First-principles data

| Crystal | Symmetry | System | Functional | Result | expt. |
|---|---|---|---|---|---|
| alpha-ZrSi | Pnma | - | DFT (LDA) | average DOS within approximately ±0.4 eV of the Fermi level 0.318 states/eV per atom | - |
| Th2Al5Pt | Amm2 | - | DFT (r2SCAN) | average DOS within approximately ±0.4 eV of the Fermi level 0.443 states/eV per atom; maximum zone-centre vibrational frequency of the computational cell 352.5 cm^-1 | - |
| MoWTaSi₆ | Cm | neutral Ta-on-Si antisite (Ta_Si) (next to 3 Mo, 5 Si and 2 Ta), cell size N_atoms = 27 | DFT-PBEsol | average DOS within approximately ±0.4 eV of the Fermi level 0.226 states/eV per atom | - |
| YB₂C₂ | P4/mbm | - | DFT-PBEsol | average DOS within approximately ±0.4 eV of the Fermi level 0.171 states/eV per atom; Hill-averaged shear modulus GH 132.8 GPa; VRH-averaged elastic modulus E 321.8 GPa; single-crystal elastic constant C11 537.5 GPa; single-crystal elastic constant C12 213.9 GPa; single-crystal elastic constant C13 41.91 GPa | shear modulus 87 GPa (polycrystal), Young's modulus 207 GPa (polycrystal) |